Crystal & Space group & System & Method & Average volume per atom [A^3/atom] & observed \\
\hline
MoNbCN & P3m1, no. 156 & - & PBEsol & 10.2 & - \\
lithium copper antimonide (Li2CuSb) & F-43m, no. 216 & -1% biaxial strain in the (001) plane & PET-MAD-S 1.6+D3(BJ) (machine-learned potential) & 14.8 & - \\
gallium aluminum arsenide (GaAl3As4) & R3m, no. 160 & - & PBE & 23.5 & - \\
Li2SbTaO6 & R3, no. 146 & - & LDA & 10.9 & - \\
InSc3S3Se3 & R3m, no. 160 & - & PET-OMAD-S+D3(BJ) (machine-learned potential) & 21.2 & - \\
fcc lanthanum & Fm-3m, no. 225 & - & PBE & 36.8 & volume 37.30 Å³/atom (diffraction) \\
Ti7V & P-6m2 & +2% biaxial strain in the (0001) plane & PBEsol & 16.6 & - \\
lanthanum zinc vanadium oxide (La2ZnVO6) & R-3, no. 148 & - & PBE+U & 12.5 & - \\
Pb2Ge2C & Cm, no. 8 & - & r2SCAN & 24.4 & - \\
SnGeO4 & Cmmm, no. 65 & +0.75% uniaxial strain along [010] & PET-MAD-S 1.6 (machine-learned potential) & 10.7 & - \\
hafnium tantalum niobium carbide (Hf3TaNb2C6) & P-3m1, no. 164 & +1.2% biaxial strain in the (11-20) plane & PBE & 12.1 & - \\
BiMn4B3O10 & Cm, no. 8 & - & PBE+U & 11.6 & - \\
silver bismuth sulfide (AgBiS2) & R-3m, no. 166 & - & r2SCAN & 22.2 & AgBiS2 (P-3m1): volume 22.79 Å³/atom (diffraction) \\
AlInPAs & Pmm2, no. 25 & - & PBE & 24.8 & - \\
InBNAs & R3m, no. 160 & at 2 GPa & r2SCAN & 14.8 & - \\
Y2CoAgBi2 intermetallic & R3m, no. 160 & -1% biaxial strain in the (0001) plane & PBEsol & 23.3 & - \\
cadmium zinc oxide (CdZnO2) & Cm, no. 8 & - & PET-MAD-S 1.6 (machine-learned potential) & 13.8 & - \\
cubic TaBiBa2O6 & Fm-3m, no. 225 & +2% uniaxial strain along [001] & PET-OMat-S (machine-learned potential) & 16.6 & - \\
lithium lead tungsten oxide (Li2PbWO6) & P4/m, no. 83 & - & revPBE & 12.7 & - \\
delta-tungsten mononitride & P-6m2, no. 187 & - & PBEsol & 10.1 & volume 10.23 Å³/atom (diffraction) \\
gallium aluminum nitride (GaAl3N4) & P-43m, no. 215 & -3% biaxial strain in the (001) plane & PBEsol & 10.4 & - \\
AlGaAsSb & P3m1, no. 156 & at 1 GPa & CHGNet 0.3.0 (machine-learned potential) & 25.9 & - \\
vacancy-ordered double perovskite cesium hexachloroplumbate(IV) & - & at 1.5 GPa & PET-OMat-S (machine-learned potential) & 31.3 & Cs2PbCl6 (Fm-3m) at ambient pressure: volume 31.38 Å³/atom (diffraction) \\
Sc4Mn2Pb5 intermetallic & Ibam, no. 72 & - & PBE & 23.2 & - \\